Calculated properties

Formula, Symmetry, Case, Method, Remark, Ionisation energy [eV], measured
Nb2O5(010) surface, Pmmn, 12.9 Å film, HSE06@PBE, -, 7.0, Nb2O5 (phase not stated): ionisation energy 7.79 eV
β-Zr2N2S(11-20) surface, -, 3.6 Å film, DFT-r2SCAN, -, 5.4, -
AlBr3, C2/m, "freestanding sheet, 3 layers", PBEsol+D3(BJ), -, 6.5, -
In2S3, R-3m, "freestanding sheet, 3 layers", r²SCAN+D4, -, 7.0, -
SnSiO4(010) surface, Cmmm, 6.5 Å film, PW91, -, 7.8, -
Bi4S3Se3, C2/m, "sheet, 2 layers", HSE06@PBE, -, 6.0, -
Sb2Te3, R-3m, "freestanding sheet, 2 layers", WC, -, 4.7, -
InGaS2, P63mc, "freestanding sheet, 2 layers", PBE+D3(BJ), doubtful, 6.4, -
wurtzite AlAs, P63mc, "(10-10) surface, 10.4 Å film", DFT-PBE, -, 5.3, AlAs (F-43m): ionisation energy 6 eV
cubic diamond (C), -, "(111) surface, 4.1 Å film, hydrogen-capped", HSE03, -, 4.6, -
zinc-blende AlN(110) surface, -, 6.2 Å film, DFT-PBE, -, 5.7, "AlN (P63mc): ionisation energy 9.5 eV (air-exposed epitaxial film, unchanged after sputter and anneal, synchrotron ARUPS)"
CaCl2, -, "thin film exposing the (001) face, about 10 Å thick, with Sr for the outermost Ca", HSE06@PBE, -, 7.2, -
cuprite-type Ag2O(111) surface, -, 5.4 Å film, DFT (LDA), -, 5.8, -
Ga2AlAsSb2, -, "(010) film, about 9 Å thick ({100} on the underlying tetragonal axes), with P for the outermost As", HSE06@PBE, -, 5.0, -
WSeTe, P-3m1, "freestanding sheet, 2 layers", DFT (LDA), -, 4.3, -
BiSb3S3Te3, -, freestanding sheet, HSE06@PBE, doubtful, 5.1, -
zinc-blende SiGe(110) surface, -, "5.9 Å film, hydrogen-capped", vdW-DF-cx, -, 4.7, -
BN, P-6m2, "freestanding sheet, 1 layer", DFT-HSE06, -, 6.6, -
CdTe(110) surface, -, 9.3 Å film, revPBE, -, 5.2, ionisation energy 5.8 eV ((110) face)
InSb3Se3Te3, Pm, "freestanding sheet, 1 layer", r²SCAN+rVV10, doubtful, 5.4, -
Ge4H, -, "freestanding sheet, with Cl for the outermost H", LAK, -, 6.1, -
PbPTe3, -, "As substituting for P in a sheet, 1 in 6", DFT-PBEsol, -, 5.1, -
CdHgS2(11-20) surface, P3m1, 6.3 Å film, DFT-PBE, -, 6.0, -
stishovite (SiO2), P42/mnm, "(110) surface, 9.0 Å film", PBE+D3, -, 7.8, SiO2 (amorphous): ionisation energy 9.4 eV